compound	symmetry	method	average volume per atom [Å^3/atom]	experiment
BaSn2S5	Pccn, No. 56	DFT (r2SCAN)	26.0	volume = 25.21 Å³/atom (293 K, diffraction)
CrB-type nickel monoboride	-	r2SCAN+rVV10	7.8	volume = 8.02 Å³/atom (diffraction)
CoSn-type RhPb	-	BLYP	23.1	volume = 20.61 Å³/atom (diffraction)
spinel iron chromium sulfide	Fd-3m, No. 227	vdW-DF2	18.9	volume = 17.85 Å³/atom (diffraction)
Bi2Mo3O12	P21/c	AM05	14.2	volume = 13.99 Å³/atom (diffraction)
Tl6SI4	P4/mnc, No. 128	HSEsol	36.6	volume = 36.69 Å³/atom (293 K, diffraction)
tantalum(V) nitride (Ta3N5)	Cmcm, No. 63	r2SCAN+D3	12.7	volume = 12.82 Å³/atom (diffraction)
L12 trinickel silicide	-	MS2	10.3	-
C15 LaIr2	-	vdW-DF3-opt2	18.9	volume = 18.92 Å³/atom (diffraction)
orthorhombic lithium thioindate	-	DFT-LDA	21.6	volume = 22.43 Å³/atom (diffraction)
L12 TiRh3	-	PBE0	13.8	volume = 13.96 Å³/atom (diffraction)
cesium arsenide (Cs3As)	P6_3cm, No. 185	RPBE	56.0	volume = 46.77 Å³/atom (293 K, diffraction)